## tetragonal LaPtIn4Ga2 (P4/mmm, tetragonal)
PET-OMat-S (machine-learned potential) results
atomic volume: 23.5 Å³ per atom

## monoclinic Ta4MoRuC2N4 (Cm, monoclinic), biaxially strained by +0.5% in the (001) plane
AM05 results
atomic volume: 11.3 Å³ per atom

## ScAl4N5 (Imm2)
N12 results
atomic volume: 10.8 Å³ per atom

## monoclinic CoCu11 (C2/m, monoclinic), biaxially strained by +4.5% in the (010) plane
r2SCAN results
atomic volume: 12.1 Å³ per atom

## tetragonal Ti4Mn3Fe (P4/mmm, tetragonal), biaxially strained by +2% in the (100) plane
PET-OMat-S (machine-learned potential) results
atomic volume: 13.6 Å³ per atom

## orthorhombic Ti5Co6Cu (Immm, orthorhombic)
MACE-MPA-0 (machine-learned potential) results
atomic volume: 12.8 Å³ per atom

## orthorhombic Mo2WCo5Ni4 (Pmm2, orthorhombic), P = 4 GPa
PBEsol results
atomic volume: 11.1 Å³ per atom

## cubic LiMgPdPb (F-43m, cubic)
HSE06 results
atomic volume: 17.9 Å³ per atom

## trigonal Sr3Fe3Si2NbO14 (P321, trigonal), parallel spin alignment
OFR2 results
atomic volume: 13.3 Å³ per atom

## VRh2 (I4/mmm)
HSE06 results
atomic volume: 13.3 Å³ per atom

## orthorhombic AgCu3 (Pmmn, orthorhombic)
r2SCAN results
atomic volume: 13.0 Å³ per atom

## hexagonal Sc6RuSe2 (P-62m, hexagonal), P = 12 GPa
PBEsol results
atomic volume: 17.2 Å³ per atom

## Ag2PdO2 (Immm), -1% biaxial strain in the (010) plane
LDA results
atomic volume: 12.6 Å³ per atom
experiment: unstrained Ag2PdO2 (Immm): volume 13.56 Å³/atom (diffraction)

## cubic Sr6TaSe8 (Fm-3m, cubic)
LDA results
atomic volume: 29.2 Å³ per atom

## orthorhombic Ta3NbW2Ru2 (Pmm2, orthorhombic)
MACE-MPA-0 (machine-learned potential) results
atomic volume: 16.6 Å³ per atom

## L10 FeNi, uniaxial strain ∥ [001]: -1.2%
PET-OMat-S (machine-learned potential) results
atomic volume: 11.2 Å³ per atom
experiment: unstrained FeNi (P4/mmm): volume 11.49 Å³/atom (diffraction)

## rhombohedral MgB2GeO6 (R-3, rhombohedral), P = 4 GPa
r2SCAN results
atomic volume: 8.5 Å³ per atom

## monoclinic SnSi4O9 (C2, monoclinic), P = 3 GPa
r2SCAN results
atomic volume: 10.9 Å³ per atom

## cubic LiYCu4 (F-43m, cubic)
PET-MAD-S 1.6 (machine-learned potential) results
atomic volume: 14.7 Å³ per atom

## orthorhombic Co3Pt5 (Pmm2, orthorhombic)
r2SCAN results
atomic volume: 13.9 Å³ per atom

## triclinic Ga4TeSeS2 (P1, triclinic)
SevenNet-0+D3(BJ) (machine-learned potential) results
atomic volume: 24.5 Å³ per atom

## rhombohedral Bi2Te3 (R-3m, rhombohedral)
r2SCAN results
atomic volume: 33.6 Å³ per atom
experiment: volume 33.95 Å³/atom (diffraction)

## monoclinic Hf3VMoC5 (Cm, monoclinic)
PBEsol results
atomic volume: 11.1 Å³ per atom

## tetragonal ZrTe (I41md, tetragonal)
PBEsol results
atomic volume: 23.3 Å³ per atom
experiment: ZrTe (P-6m2): volume 23.68 Å³/atom (diffraction)

## Ce2Ir3PdSi4 (P-4m2), at 10 GPa
PBEsol results
atomic volume: 16.0 Å³ per atom

## Cd6Zn4Se2TeS7 (Pm)
r2SCAN results
atomic volume: 24.5 Å³ per atom

## hexagonal InSn (P-6m2, hexagonal)
MS-PBEl results
atomic volume: 26.6 Å³ per atom

## trigonal PdAu2In (P3m1, trigonal), uniaxial strain ∥ [11-20]: -0.75%
r2SCAN results
atomic volume: 18.2 Å³ per atom

## Ir2Co3Rh (Pmm2)
MACE-MPA-0 (machine-learned potential) results
atomic volume: 12.9 Å³ per atom

## Hg2Cd5S7 (I-4m2)
r2SCAN results
atomic volume: 25.6 Å³ per atom

## Ag (Im-3m)
r2SCAN results
atomic volume: 17.5 Å³ per atom
experiment: Ag (Fm-3m): volume 16.87 Å³/atom (diffraction)

## orthorhombic Sc2MnCuPb4 (Amm2, orthorhombic)
SevenNet-l3i5 (machine-learned potential) results
atomic volume: 22.5 Å³ per atom